[DFT-r2SCAN] TlNbO8P2 (P21/c): average volume per atom = 15.3 Å³/atom
[r2SCAN+rVV10] Ba4As2ICl (P2/m): average volume per atom = 38.9 Å³/atom
[r2SCAN+rVV10] SrOsCl6 (R-3m): average volume per atom = 24.5 Å³/atom
[DFT-r2SCAN] V5MoFe2 (I4/mmm): average volume per atom = 13.1 Å³/atom
[DFT-r2SCAN] Co2LuGe2 (I4/mmm): average volume per atom = 15.1 Å³/atom
[r2SCAN+rVV10] C12H12O2S (P1): average volume per atom = 9.6 Å³/atom
[r2SCAN+rVV10] Cs4Ti3S14 (C2/c): average volume per atom = 26.8 Å³/atom; vs experiment: volume 26.74 Å³/atom (153 K, diffraction)
[DFT-r2SCAN] Al2NiCo (P4/mmm): average volume per atom = 11.6 Å³/atom